{"compound": "Ru3CuAl2", "space_group": "P-3m1", "method": "r²SCAN", "N(E) within ~0.2 eV of EF [states/eV per atom]": 1.027}
{"compound": "BaCuAs", "space_group": "P6_3/mmc", "method": "r²SCAN", "cell length a [Å]": 4.337, "lattice parameter c [Å]": 9.249, "lab value": "a = 4.372 Å (X-ray diffraction)"}
{"compound": "SrPtGa3", "space_group": "Cmcm", "system": "(100) surface, 12.6 Å film", "method": "r²SCAN", "remark": "doubtful", "N(E) within ~0.2 eV of EF [states/eV per atom]": 0.353}
{"compound": "scheelite-type ScVO4", "space_group": "I41/a", "system": "(101) surface, 8.8 Å film", "method": "HSE06", "IP [eV]": 7.48}
{"compound": "HfTaSnSe6", "space_group": "Cm", "system": "neutral Se vacancy (next to 2 Hf and 1 Ta), 27-atom cell, from the pure elements", "method": "optB88-vdW", "remark": "doubtful: it includes the strain energy of another functional's geometry", "formation enthalpy [eV]": 2.14}
{"compound": "KCO2H(100)", "space_group": "Cmcm", "system": "11.7 Å film", "method": "HLE17", "IP [eV]": 8.68}
{"compound": "CaLa2Ir(11-20)", "space_group": "R-3m", "system": "8.3 Å film", "method": "HSE06", "work function φ [eV]": 2.85}
{"compound": "Co2AsO4Cl", "space_group": "P2_1/m", "system": "molybdenum on the arsenic site, 1 in 4", "method": "r2SCAN+rVV10", "substitution energy [eV]": -1.75}
{"compound": "C40 niobium digermanide(0001)", "system": "6.8 Å film", "method": "PET-MAD-S 1.6 (machine-learned potential)", "E_surf [J m⁻²]": 1.79}
{"compound": "TaNbVO6", "space_group": "Cm", "method": "PBEsol+SOC", "magnetic moment [μ_B/atom]": 0.33}
{"compound": "Mg2NbIr", "space_group": "F-43m", "system": "neutral magnesium antisite on the niobium site, 64-atom cell, from the pure elements", "method": "r2SCAN+rVV10", "formation enthalpy [eV]": 0.84}
{"compound": "Zr5FePt2", "space_group": "Pbam", "method": "PBEsol", "remark": "without LO-TO splitting", "highest phonon wavenumber at q = 0 (without LO–TO splitting) [cm^-1]": 281}
{"compound": "Hf4NiAl", "space_group": "P4/mcc", "system": "(101) surface, 4.1 Å film", "method": "r2SCAN+rVV10", "N(E) within ~0.2 eV of EF [states/eV per atom]": 0.857}
{"compound": "Sr5Ca2(001)", "space_group": "C2/m", "system": "9.1 Å film", "method": "HSE06", "theoretical band gap [eV]": 0.00}
{"compound": "Co4Pd(10-11)", "space_group": "P-3m1", "system": "8.8 Å film", "method": "PET-OMat-S (machine-learned potential)", "E_surf [J m⁻²]": 2.02}
{"compound": "diamond-cubic germanium", "space_group": "Fd-3m", "system": "substitutional beryllium dopant, 1 in 32", "method": "HSE06", "theoretical maximum gap around the Fermi energy [eV]": 0.600, "theoretical HOMO-LUMO energy gap ΔEHL [eV]": 0.000}
{"compound": "KNa3H4", "space_group": "Pm-3m", "method": "CHGNet 0.3.0 (machine-learned potential)", "polycrystalline shear modulus in the Voigt-Reuss-Hill approximation [GPa]": 9.62, "isotropic Young's modulus in the Voigt–Reuss–Hill (VRH) scheme [GPa]": 25.81, "mixing enthalpy with respect to Fm-3m KH and Fm-3m NaH [meV per atom]": 32.20, "νH": 0.342, "longitudinal wave velocity of the polycrystalline aggregate [km s⁻¹]": 5.194, "speed of sound (shear waves, polycrystal) [km s⁻¹]": 2.546}
{"compound": "YNbN2", "space_group": "Pnma", "system": "(100) surface, 11.2 Å film", "method": "r²SCAN", "E_surf [J m⁻²]": 2.64}
{"compound": "Sc2Pt4AlSi3", "space_group": "P-4m2", "method": "r2SCAN+SOC", "N(E) within ~0.4 eV of EF [states/eV per atom]": 0.475}
{"compound": "orthorhombic zinc silicon nitride", "system": "vanadium on the silicon site, 1 in 8", "method": "HSE06", "cell length a [Å]": 5.291, "b [Å]": 6.274, "lattice parameter c [Å]": 5.044, "mean dopant-site bond length (CN = 4) [Å]": 1.860, "relative change in mean atomic volume [%]": 1.634}
{"compound": "Rb2CuVS4(010)", "space_group": "Fddd", "system": "13.2 Å film", "method": "HSE12s", "IP [eV]": 4.99}
{"compound": "Fe2CoNi3", "space_group": "P-3m1", "method": "PBEsol+SOC", "magnetic moment [μ_B/atom]": 1.41}
{"compound": "Sc3Zn2Ga", "space_group": "P4/mmm", "method": "r²SCAN", "cell length a [Å]": 3.335, "lattice parameter c [Å]": 9.982, "mass density [g/cm^3]": 5.016, "avg. NN distance rNN [Å]": 2.881, "minimum nearest-neighbour distance [Å]": 2.868}
{"compound": "Hf8C3N2", "space_group": "C2/m", "system": "selenium on the carbon site (site 2 of 2), 1 in 6", "method": "rev-vdW-DF2", "N(E) within ~0.4 eV of EF [states/eV per atom]": 0.457}